Q: What does HSE06 hybrid DFT give for the (110) surface of Na5Cl4Br (space group C2/m) (7.6 Å film)?
A: The calculated smallest direct gap is 5.516 eV.

Task: estimate the r2SCAN meta-GGA result for a SbP5(001) slab (space group P2_1/m) (film thickness 10.8 Å).
Answer: calculated smallest direct gap 0.847 eV

Q: What does HISS+SOC give for a MgSbSe2Br(010) slab (space group C2/m) (film thickness 7.9 Å)?
A: The calculated smallest direct gap is 2.671 eV.

Q: What does HSEsol give for a two-dimensional structure of SnP2O6F2 (space group P-3) (2-layer-thick film)?
A: The calculated smallest direct gap is 6.935 eV.

Q: What does PBEsol+D3(BJ) give for Cs2TeI4 (space group I4/mmm)?
A: The calculated smallest direct gap is 1.620 eV.

Task: estimate the HSE06 hybrid DFT result for CaMgSi2P4 (space group I-4).
Answer: calculated smallest direct gap 1.761 eV and mh* (harmonic average over directions) 0.466 m₀

Q: What does vdW-DF3-opt2 give for a (001) slab of baryte (BaSO4) (film thickness 10.7 Å)?
A: The calculated smallest direct gap is 4.934 eV.

Task: estimate the HSE06+D3 result for ZrSnS4 (space group Cm).
Answer: calculated smallest direct gap 1.708 eV

Task: estimate the optB88-vdW result for TaO2 (space group P2_1/c) (remark: doubtful: the gap is so narrow that the bands may be crossed or inverted).
Answer: calculated smallest direct gap 0.504 eV
In experiments on TaO2 (P42/mnm), the band gap is 0.3 eV (film, spectroscopic ellipsometry).

Q: What does HSE06 hybrid DFT give for a double perovskite Ba2CaTeO6(110) slab (film thickness 5.9 Å)?
A: The calculated smallest direct gap is 3.519 eV.

Task: estimate the N12-SX result for CsLiCdTe2 (space group I-4m2).
Answer: calculated smallest direct gap 2.370 eV

Q: What does HSE06 hybrid DFT give for a MgZn3SeTe3(010) slab (space group Cm) (film thickness 10.7 Å)?
A: The calculated smallest direct gap is 2.721 eV.